Simulation summary

Within HSEsol, antifluorite Rb2S (space group Fm-3m) is found to have a V/N of 37.5 Å³ per atom. When Rb2S (Fm-3m) is measured, the volume is 37.31 Å³/atom (diffraction).
Within r2SCAN+rVV10, wurtzite ZnTe (space group P63mc, hexagonal) is found to have a V/N of 28.1 Å³ per atom. Measurements on it find a volume of 27.59 Å³/atom (diffraction).
CuHf2Si4 (space group Cmcm, orthorhombic) was studied in r²SCAN, where its V/N equals 15.5 Å³ per atom.
Within r²SCAN, SnPt3K2Se6 (space group P-3m1, trigonal) is found to have a V/N of 27.3 Å³ per atom.
Within r2SCANh, Al2Mg2BaN4 (space group Cm, monoclinic) is found to have a V/N of 12.8 Å³ per atom.
Within r2SCAN+rVV10, SnPd3Sr3 (space group Cmcm, orthorhombic) is found to have a V/N of 25.9 Å³ per atom.
Within GGA-PBEsol, Sn4Pd6Sr (space group P-6m2, hexagonal) is found to have a V/N of 19.2 Å³ per atom.
Within r2SCAN+rVV10, Bi2Cd (space group P-3m1, trigonal) is found to have a V/N of 30.6 Å³ per atom.
OsSrSi (space group P4/nmm, tetragonal) was studied in optB86b-vdW, where its V/N equals 22.6 Å³ per atom.
Within r²SCAN, MnCu2Te3 (space group Fdd2, orthorhombic) is found to have a V/N of 26.7 Å³ per atom.
Within r²SCAN, GaSc4S3 (space group R-3m, rhombohedral) is found to have a V/N of 18.5 Å³ per atom.
Ge2SiSe6 (space group C2/c, monoclinic) was studied in r2SCAN+rVV10, where its V/N equals 26.7 Å³ per atom.
Within r²SCAN, Heusler AlPd2Sc (space group Fm-3m, cubic) is found to have a V/N of 16.1 Å³ per atom.
NbLaO4 (space group I41/a, tetragonal) was studied in HSE, where its V/N equals 14.1 Å³ per atom. As measured, NbLaO4 (C2/c) has a volume of 13.95 Å³/atom (diffraction).
TmVO3 (space group Pnma) was studied in r²SCAN, where its V/N equals 10.9 Å³ per atom.
GaCdSbTe (space group Pmn21, orthorhombic) was studied in r2SCAN+rVV10, where its V/N equals 31.3 Å³ per atom.
Within r²SCAN, TbNiGa (space group Pnma) is found to have a V/N of 17.8 Å³ per atom.
Within HSE, SnTi3Y4O14 (space group R-3m, rhombohedral) is found to have a V/N of 11.9 Å³ per atom.
Ho6Tl2C (space group Fm-3m) was studied in r²SCAN, where its V/N equals 25.2 Å³ per atom.
Within r²SCAN, Ba2PdGa7 (space group P-4m2) is found to have a V/N of 22.1 Å³ per atom.
Within HSE06+D3, ScSb3Te6 (space group R-3m) is found to have a V/N of 29.9 Å³ per atom.
LaRhPdGe2 (space group P4/nmm) was studied in r²SCAN, where its V/N equals 19.0 Å³ per atom.
InCo2Nd (space group Pmma, orthorhombic) was studied in r²SCAN, where its V/N equals 19.4 Å³ per atom.
Within HSE, BiLaSrBaO6 (space group P-1, triclinic) is found to have a V/N of 16.4 Å³ per atom.